First-principles data

| crystal | space group | system | method | remark | result | expt. |
|---|---|---|---|---|---|---|
| SnPbS2 | R-3m, #166 | Al on the Sn site, 1 of 7 replaced | PET-OMAD-S (machine-learned potential) | - | ΔE_sub -0.68 eV | - |
| A15 AuTa3 | - | Be on the Au site, 1 of 8 replaced | DFT-HSE06 | - | electronic DOS in a window of about ±0.4 eV centered on the Fermi energy 0.759 states/eV per atom | - |
| Bi2PtNiO8 | P2/m, #10 | neutral Ni-on-Bi antisite, 24-atom cell, μ_i = μ_i(pure element) | r2SCAN+rVV10 | - | defect formation enthalpy ΔH_f 2.30 eV | - |
| NbCuO3 | P-1, #2 | - | BEEF-vdW | doubtful | orientationally averaged effective hole mass (harmonic average) 1.551 mₑ | - |
| GaIn7Te2Se6 | P3m1, #156 | neutral In vacancy (site 6 of 7), 48-site supercell | HSE06+D3(BJ) | doubtful | total magnetic moment per cell 0.500 μ_B; maximum site-projected spin moment 0.037 μ_B | - |
| Ni5Co | P4/mmm, #123 | (1 0 1) facet, 11.9 Å thick layer | DFT-r2SCAN | - | magnetic moment per atom 0.93 μB/atom | - |
| CoTi2 | I4/mmm, #139 | (1 1 0) facet, 10.4 Å thick layer | BEEF-vdW | - | magnetic moment per atom 0.12 μB/atom | - |
| lithium persulfide | Fmmm, #69 | - | DD-r2SCANH | - | calculated band gap E_g 3.37 eV | - |
| Cd2Zn2Y2Mg | C2/m, #12 | - | DFT-HSE06 | - | ΔE_f -0.33 eV atom⁻¹ | - |
| Pd4PtRh | C2/m, #12 | (0 0 1) facet, 8.4 Å thick layer | HSE12 | doubtful: it includes the strain energy of another functional's geometry | γ_surf 1.58 J/m2 | - |
| Cu2YLiP2 | P-3m1, #164 | (10-10) facet, 10.2 Å thick layer | DFT-r2SCAN | - | work function 4.54 eV | - |
| Ga4InPAs4 | Imm2, #44 | (0 1 0) facet, 4.0 Å thick layer | mTASK | - | ionization potential (IP) 5.15 eV | - |
| BiSrO3 | R3, #146 | - | PBEsol+D3(BJ) | - | V/N 16.3 Å3/atom | BiSrO3 (P21/c): volume 15.38 Å³/atom (diffraction) |
| Ca3PtGa3Sn2 | P31m | Bi substituting for Sn, 1 in 6 | DFT-PBEsol | - | electronic DOS in a window of about ±0.4 eV centered on the Fermi energy 0.313 states/eV per atom | - |
| In2AuYb | Cmcm, #63 | (0 0 1) facet, 15.0 Å thick layer | DFT-HSE06 | doubtful: it includes the strain energy of another functional's geometry | γ_surf 0.95 J/m2 | - |
| Hf2N2Se | Immm, #71 | (1 0 0) facet, 7.1 Å thick layer | DFT-HSE06 | - | calculated band gap E_g 2.18 eV | - |